When CoSbS (ullmannite type, high-pressure modification, P213) is measured, the density is 7.08 g/cm³ (298 K, X-ray density). Calculations on CoSbS (space group No. 198) (uniaxially strained by -0.5% along [001]) with DFT-PBE yield a D_calc of 7.106 g/cm^3, an average nearest-neighbour interatomic distance of 2.387 Å, a min. Sb–1NN distance of 2.519 Å, a d_max from Sb to its first coordination shell of 2.539 Å and a mean transverse normal strain of 0.080 %.

Calculations on Hf2Ti2VN5 (space group I4/mmm) with MACE-MPA-0 (machine-learned potential) yield a lowest zone-center optical phonon frequency (negative if imaginary) of 91.05 1/cm.

Calculations on Th2SbO2I (space group No. 99) with MACE-MPA-0 (machine-learned potential) yield an arithmetic mean of the Voigt and Reuss shear moduli of 59.29 GPa, a Hill-averaged Young's modulus of 152.3 GPa, an elastic stiffness c11 of 165.2 GPa, an elastic stiffness c12 of 86.11 GPa, an elastic stiffness c13 of 92.69 GPa and an elastic stiffness c33 of 189.3 GPa.

Calculations on Fe7Co (space group No. 10) with MEAM (force field) yield an arithmetic mean of the Voigt and Reuss shear moduli of 81.82 GPa and a Hill-averaged Young's modulus of 213.7 GPa.

Calculations on Ga2AlP2As (space group No. 156) with DFT-r2SCAN yield a compression modulus of 84 GPa.

When MgF2 (P42/mnm) is measured, the highest zone-centre phonon is 511.2 cm⁻¹ (rutile, single crystal, 300 K, Raman spectroscopy). With DFT-PBEsol, we obtain for sellaite (MgF2) (remark: without LO-TO splitting) a highest optical phonon frequency at Γ of 507 1/cm.

Experiment gives Ga2O3 (R-3c) a band gap of 5.1 eV (α, corundum). Calculations on alpha-Ga2O3 (space group R-3c) with DFT (LDA) yield a calculated band gap Eg of 2.7 eV.

With DFT-PBEsol, we obtain for Mn3FeSi4 (space group No. 146) (strained +1.5% in shear between [1-100] and [11-20]) a mean density of states in a window of roughly ±0.2 eV centred on EF of 0.764 states/eV per atom, a spin polarization around the Fermi energy of -39.18 %, a maximum spin magnetic moment on a single atom of 0.807 μB, an E_strained − E_unstrained of 1.159 meV per atom and a shear stress of 2.237 GPa.

With DFT (LDA), we obtain for BaSnO3 (space group No. 221) (at the lattice parameters of BaPbO3) (remark: doubtful) a mean density of states in a window of roughly ±0.2 eV centred on EF of 0.027 states/eV per atom.

Calculations on Zn2Si (space group No. 227) with DFT-PBEsol yield a D_calc of 5.775 g/cm^3, an average nearest-neighbour interatomic distance of 2.673 Å, an a of 7.149 Å and an average Si-site bond length (16 nearest neighbors) of 2.997 Å.

Experiment gives HfO2 (phase not stated) an electronic permittivity of 4 (from refractive index squared) and a refractive index of 1.95 (infrared). Calculations on HfO2 (space group No. 60) with DFT-PBEsol yield an orientationally averaged electronic relative permittivity εr,∞ of 4.729 and a long-wavelength index of refraction (isotropic average) of 2.175.

Calculations on Mn3Zn2Al (space group No. 123) with DFT-PBE yield a formation energy of -0.1 eV atom⁻¹.